Computed values

| Crystal | Symmetry | Case | Functional | Remark | Result | experiment |
|---|---|---|---|---|---|---|
| NbW2HfSi4 | Pm | - | r2SCAN | - | calculated density 10.31 g cm⁻³; ⟨d_NN⟩ 2.545 Å; a-axis lattice constant 4.892 Å; b-axis lattice constant 4.034 Å; lattice constant c 6.134 Å; cell angle beta (conventional cell) 90.70 degrees | - |
| calcium pyroantimonate | C2/m | - | HSE06 | - | calculated band gap 4.29 eV | Ca2Sb2O7 (Imma): optical gap 4.5 eV (from a Tauc plot, at an unstated temperature, by diffuse reflectance, on a powder) |
| NiRhHg3Mg | C2/m | at p = 8 GPa | r2SCAN | - | density of electronic states g(E) within roughly 0.2 eV on either side of the Fermi level 0.397 states/eV per atom | - |
| Pb2Y | Cmcm | ε_biax = +1.5% in the (100) plane | HSEsol+SOC | - | ΔE vs. the undeformed cell 2.995 meV per atom; direction-averaged in-plane stress σ_ip (positive for tension) 1.153 GPa | - |
| TiSiC2 | R3m | +1% uniaxial strain along [0001] | r2SCAN | - | ΔE vs. the undeformed cell 1.234 meV per atom; uniaxial stress (tension positive) 3.450 GPa | - |
| Ba2ZnO2Br2 | C2/m | - | HSE06 | - | calculated band gap 5.24 eV | - |
| In2Pb2STe4 | P-3m1 | - | r2SCAN+rVV10 | - | calculated density 7.072 g cm⁻³; ⟨d_NN⟩ 2.974 Å; a-axis lattice constant 4.297 Å; lattice constant c 17.42 Å; mean Pb-site bond distance (CN = 6) 3.094 Å | - |
| Al3Sc3PNO6 | Cm | - | PBEsol | - | volume per atom 11.8 Å³/atom | - |
| Zn2ScSi | P4/mmm | - | PET-OMat-S (machine-learned potential) | - | enthalpy of formation -0.39 eV per atom | - |
| SnAs4Se7 | P-3m1 | - | rVV10 | - | enthalpy of formation -0.15 eV per atom | - |
| Be2Sn2PAs3 | C2 | - | N12 | - | enthalpy of formation -0.16 eV per atom | - |
| MnSrCs2I5Br | I4mm | - | HSEsol | doubtful | reciprocal of the direction-averaged inverse hole effective mass 0.675 m_0 | - |
| Ge3Si7 | R3m | +0.75% biaxial strain in the (0001) plane | Tersoff (force field) | - | lowest q = 0 optical phonon frequency ν_opt (minus sign if imaginary) 69.73 1/cm | - |
| VTa2MoC2 | Pm | - | HSE06 | - | calculated band gap 0.00 eV | - |
| Cu3Ru | I4/mmm | - | LDA | - | enthalpy of formation 0.32 eV per atom | - |
| TlAg2NaCl6 | R3 | - | vdW-DF3-opt2 | - | average electron effective mass 0.44 m_0 | - |
| RuGa2 | Fddd | -2% biaxial strain in the (100) plane | LDA | - | calculated band gap 0.30 eV | unstrained RuGa2 (Fddd): optical gap 0.85 eV (300 K, direct) |
| Mn2LuSi2 | I4/mmm | - | PBEsol | - | enthalpy of formation -0.65 eV per atom | - |
| Ba2TeCl2 | P-3m1 | - | r2SCAN | - | calculated density 4.212 g cm⁻³; ⟨d_NN⟩ 3.221 Å; a-axis lattice constant 5.077 Å; lattice constant c 8.358 Å; mean Ba-site bond distance (CN = 7) 3.327 Å | - |
| Ga3P2Sb | Cm | - | r2SCAN | - | volume per atom 22.9 Å³/atom | - |
| Ca2LaRuO6 | P-1 | - | r2SCAN | not the ground state | enthalpy of formation -2.60 eV per atom | - |
| ScAu4 | I4/m | +1.6% uniaxial strain along [110] | HSE06 | - | lowest q = 0 optical phonon frequency ν_opt (minus sign if imaginary) 73.14 1/cm | - |
| BaS2 | Immm | +3.6% biaxial strain in the (010) plane, other dimensions held | r2SCAN | - | ΔE vs. the undeformed cell 17.51 meV per atom; direction-averaged in-plane stress σ_ip (positive for tension) 2.444 GPa | - |
| TeSeO4 | C222_1 | - | MS-B86bl | - | volume per atom 15.9 Å³/atom | TeSeO4 (P1): volume 15.14 Å³/atom (diffraction) |